Q: What does r²SCANh give for TiWO₂(PO₄)₂ (space group P2₁, no. 4)?
A: The volume is 13.4 Å^3/atom.

Q: What does DFT-r2SCAN give for OsIrSiP₇ (space group P1, no. 1)?
A: The volume is 15.9 Å^3/atom.

Q: What does r²SCAN+rVV10 give for ordered Mg₀.₇₅Cd₀.₂₅Te (space group P-43m, no. 215)?
A: The volume is 33.7 Å^3/atom.

Task: estimate the DFT-r2SCAN result for Co₃Ir (space group P2₁/m, no. 11).
Answer: volume 11.9 Å^3/atom

Q: What does rev-vdW-DF2 give for half-Heusler ZrNiGe?
A: The volume is 16.8 Å^3/atom.

Q: What does r²SCAN+rVV10 give for Cs₂GeCl₄ (space group C2/m, no. 12)?
A: The volume is 33.5 Å^3/atom.

Q: What does rev-vdW-DF2 give for 2H-molybdenum(IV) sulfide?
A: The volume is 18.1 Å^3/atom.
Measurements on it find a volume of 17.73 Å³/atom (diffraction).

Task: estimate the r²SCAN+rVV10 result for Cd2Zn2PSe2Br (space group Pc).
Answer: volume 25.6 Å^3/atom

Q: What does DFT-r2SCAN give for Mo₃Zn₂N (space group P4₁32, no. 213)?
A: The volume is 12.9 Å^3/atom.

Task: estimate the DFT-r2SCAN result for Cu2Ge3Te2I4 (space group P-3m1).
Answer: volume 30.0 Å^3/atom

Task: estimate the DFT-r2SCAN result for AlNbReO6 (space group Cmmm) (no spin).
Answer: volume 10.5 Å^3/atom

Task: estimate the r²SCAN+rVV10 result for Lu₃Pd₄ (space group I4/mmm, no. 139).
Answer: volume 18.8 Å^3/atom

Q: What does r²SCAN+rVV10 give for zinc telluride (ZnTe) (space group P6₃mc, no. 186)?
A: The volume is 28.2 Å^3/atom.
In experiments on ZnTe (F-43m), the volume is 28.08 Å³/atom (diffraction).

Task: estimate the r²SCAN+rVV10 result for Tl₂Ta₃HS₆ (space group P6₃/mcm, no. 193).
Answer: volume 19.9 Å^3/atom

Task: estimate the DFT-r2SCAN result for Be4BO4N (space group R3m).
Answer: volume 6.6 Å^3/atom

Task: estimate the DFT-r2SCAN result for TiAu₃ (space group I4/mmm, no. 139).
Answer: volume 17.0 Å^3/atom

Task: estimate the DFT-r2SCAN result for Bi₁₀Cu₁₁Sb₂S₂₃ (space group Pm, no. 6).
Answer: volume 22.6 Å^3/atom

Task: estimate the DFT-r2SCAN result for ordered Ba₀.₅Sr₀.₅CN₂ (space group P4/nbm, no. 125).
Answer: volume 15.1 Å^3/atom

Q: What does DFT-r2SCAN give for lanthanum(III) tungstate (La₂W₃O₁₂) (space group C2/c, no. 15)?
A: The volume is 15.2 Å^3/atom.

Task: estimate the r²SCAN+rVV10 result for K2HgSe (space group Fm-3m).
Answer: volume 30.3 Å^3/atom

Task: estimate the r²SCAN+rVV10 result for Mg2SnSiP4 (space group Pc).
Answer: volume 22.8 Å^3/atom

Q: What does r²SCAN+rVV10 give for Ta₂₈HgTe₄Se₄ (space group P-42m, no. 111)?
A: The volume is 20.9 Å^3/atom.

Task: estimate the r²SCAN+rVV10 result for Ba7Ta6O21 (space group R-3m).
Answer: volume 14.0 Å^3/atom

Q: What does r²SCAN+rVV10 give for iron trigallide (FeGa₃) (space group P4₂/mnm, no. 136)?
A: The volume is 15.4 Å^3/atom.
When it is measured, the volume is 16.07 Å³/atom (diffraction).

Task: estimate the DFT-r2SCAN result for LaPd6Ga4 (space group P-6m2).
Answer: volume 16.7 Å^3/atom

Task: estimate the DFT-r2SCAN result for Na3Sr2TaO6 (space group C2/m).
Answer: volume 14.3 Å^3/atom

Q: What does r²SCAN+rVV10 give for Sn3O2I2 (space group Pnma)?
A: The volume is 26.9 Å^3/atom.

Task: estimate the DFT-r2SCAN result for Fe24PoS47 (space group Pm).
Answer: volume 13.7 Å^3/atom

Q: What does DFT-r2SCAN give for MgCu4Sn (space group F-43m)?
A: The volume is 14.2 Å^3/atom.

Task: estimate the DFT-r2SCAN result for Y₂Mg₂Ru (space group I4/mmm, no. 139).
Answer: volume 23.9 Å^3/atom

Task: estimate the r²SCAN+D4 result for Hf5TiTe4 (space group Cmmm).
Answer: volume 24.8 Å^3/atom

Q: What does r²SCAN+rVV10 give for PdBi₂ (space group Pa-3, no. 205)?
A: The volume is 25.5 Å^3/atom.
Experimentally, PdBi2 (I4/mmm) has a volume of 24.46 Å³/atom (diffraction).